Formula & Symmetry & System & Method & Result & experiment \\
\hline
orthorhombic LaYbO3 & Pnma, No. 62 & - & PBEsol & unit-cell edge length a 5.982 Å; lattice constant b 8.368 Å; lattice parameter c 5.791 Å & a = 6.033, b = 8.432, c = 5.843 Å (powder, diffraction, on the paper's own axes) \\
Hf3TiC4 & C2/m & Zr substituting for Ti, 1 in 6 & r2SCAN & unit-cell edge length a 5.621 Å; lattice constant b 3.245 Å; lattice parameter c 21.22 Å; ⟨d⟩ from the doped site to its 6 NNs 2.302 Å; lattice volume change on a per-atom basis 1.056 % & - \\